SrHgIn2Ge in I4mm, no. 107, -2.4% (110) biaxial strain
functional: hybrid DFT (HSE06)
volume per atom: 26.3 Å³/atom

half-Heusler MgCuSb
functional: PET-OMAD-S (machine-learned potential)
volume per atom: 19.5 Å³/atom
lab value: volume 19.55 Å³/atom (diffraction)